Computed values

Within optB86b-vdW, Ta substituting for Zr in ZrV2 (I41/amd) (under +2.4% of biaxial strain in the (001) plane, 12.5% Ta) is found to have a density of states within about 0.4 eV of the Fermi energy of 1.686 states/eV per atom. Within SevenNet-l3i5 (machine-learned potential), LaY (#187) is found to have a lowest Γ-point phonon frequency excluding acoustic modes (imaginary reported as negative) of 49.06 cm^-1. Within DFT-LDA, Pb substituting for Al in wurtzite AlP (P63mc) (1 in 18) (remark: doubtful: it includes the strain energy of another functional's geometry) is found to have an energy of substitution of 2.51 eV. Within HSE06@PBE, the (010) facet of SnSiO4 (#14) (6.8 Å thick film) is found to have an ionization potential (IP) of 9.21 eV. SrHf3O6 (R3m) was studied in LAK, where its density of states within about 0.4 eV of the Fermi energy equals 0.324 states/eV per atom. Within vdW-DF-cx, a sheet of alpha-SnO (P4/nmm) (2 layers) is found to have a cleaving energy of 0.55 J m-2. Within GGA-PBE, Ga5AlN5P (#156) is found to have a unit-cell edge length a of 3.299 angstrom and a cell parameter along the c axis of 16.42 angstrom. The (001) facet of Fe2CoNi (#63) (4.1 Å thick film) was studied in GGA-PBE, where its density of states within about 0.2 eV of the Fermi energy equals 0.865 states/eV per atom, its spin polarization near EF equals -53.89 % and its largest on-site spin moment equals 2.909 μB. Within PBE0@PBE, the (11-20) facet of InGaAlP3 (#156) (4.0 Å thick film) is found to have an ionization potential (IP) of 6.52 eV. A neutral Ba vacancy defect (Vac_Ba) in BaSi2 (#191) (in the barium-rich limit, using a cell of 36 atoms) was studied in GGA-PBEsol, where its defect formation enthalpy ΔHf equals 3.09 eV. Within GGA-PBEsol, the (110) facet of zincblende CdTe (#216) (6.8 Å thick film) is found to have a calculated smallest direct gap of 1.545 eV. Experiment gives bulk CdTe (F-43m) a band gap of 1.5 eV (bulk). A sheet of Zn2NCl (R3m) (1 layer) was studied in HSE, where its calculated smallest direct gap equals 1.634 eV. In experiments on bulk Zn2NCl (Pna21), the band gap is 3.21 eV. Within r²SCAN, the (100) surface of IrPdSi2 (Pmn21) (5.3 Å film) is found to have a density of states within about 0.4 eV of the Fermi energy of 0.348 states/eV per atom. Pd4ZrSi (P-6) was studied in PET-OMAD-S (machine-learned potential), where its volume equals 15.2 Å³/atom. Within vdW-DF2, Sr substituting for Y (site 3 of 5) in LaY5O9 (Cm) (10% Sr) (remark: doubtful: a missing or small moment may come from starting with too little spin, or none) is found to have a net spin magnetisation per cell of 0.000 μB and a largest on-site spin moment of 0.000 μB. Within WC, a neutral S vacancy defect (Vac_S) (next to 2 Bi and 1 Sb) in a sheet of BiSb3S3Te3 (20-site supercell, all Δμ = 0 relative to the elemental phases) is found to have a defect formation enthalpy ΔHf of 1.61 eV. Cr at the Ti position (Cr_Ti) (site 2 of 4) in Ti6CN5 (#10) (1 out of 12) was studied in GGA-PBE, where its unit-cell edge length a equals 4.249 angstrom, its lattice constant b equals 4.246 angstrom, its cell parameter along the c axis equals 6.725 angstrom, its mean dopant–neighbour distance over the 6 closest atoms equals 2.106 angstrom and its relative change in volume per atom equals -0.690 %. Within revPBE+D3(BJ), a sheet of InSe (#160) (1L) is found to have a conduction band minimum below the vacuum level of 4.18 eV. As measured, InSe (layered, R3m) has an electron affinity of 4.45 eV (few layers). N at the O position (N_O) (site 1 of 7) in Mg3Zn4O7 (#8) (7.14% N-doped) was studied in GGA-PBEsol, where its net spin magnetisation per cell equals 1 μB and its largest on-site spin moment equals 0.403 μB. The (100) facet of Sc4AlN5 (#12) (18.2 Å thick film) was studied in DFT-LDA, where its WF equals 3.39 eV. The (11-20) facet of CdHgSSe (#156) (4.2 Å thick film) was studied in revPBE (remark: doubtful: it includes the strain energy of another functional's geometry), where its surface energy per unit area equals 0.13 J m-2. Within GGA-PBE, the (100) surface of YSc2In2N5 (C2/m) (9.4 Å film) is found to have a WF of 4.79 eV. The (001) facet of rutile-type ZrO2 (9.7 Å thick film) was studied in GGA-PBEsol, where its calculated smallest direct gap equals 3.859 eV. In experiments on bulk ZrO2 (monoclinic, P21/c), the smallest direct gap is 5.3 eV (electron energy loss spectroscopy). Within GGA-PBE, the (010) facet of GaAlSb2 (#8) (5.6 Å thick film) is found to have a density of states within about 0.2 eV of the Fermi energy of 0.363 states/eV per atom. Within DFT-LDA, Mg2Hf2ZrTiO10 (#8) (remark: doubtful: it includes the strain energy of another functional's geometry) is found to have a formation energy per atom of -3.53 eV/atom. Within DFT-LDA, N at the Ge position (N_Ge) in SiGe (#187) (+0.8% (0001) epitaxial strain, dopant fraction 1/18) is found to have a calculated E_gap (HOMO-LUMO) of 0.000 eV. Within GGA-PBEsol, Mn2FeSi (Fm-3m) (remark: not the ground state) is found to have a unit-cell edge length a of 5.533 angstrom. Within GGA-PBE, a neutral B vacancy defect (Vac_B) in Fe2Co21B6 (#225) (29-site supercell) is found to have an average displacement of first-nearest-neighbor atoms away from the defect site of -0.045 angstrom and a greatest distance moved by any host atom of 0.060 angstrom. The (11-20) facet of AlB2-type TiB2 (#191) (6.0 Å thick film) was studied in GGA-PBE, where its WF equals 4.66 eV. Measurements on TiB2 (P6/mmm) find a work function of 4.08 eV (extrapolated to 0 K from linear high-temperature dependence). Within r²SCAN, delta′-NbN is found to have a density of states within about 0.2 eV of the Fermi energy of 0.180 states/eV per atom and an average band velocity magnitude at EF of 4.567 10⁵ m/s. Within DFT-LDA, the (11-20) surface of ScGaN2 (R-3m) (6.2 Å film) is found to have a conduction band minimum below the vacuum level of 3.23 eV. Within GGA-PBE, TiCo (R-3m) is found to have a volume of 13.2 Å³/atom.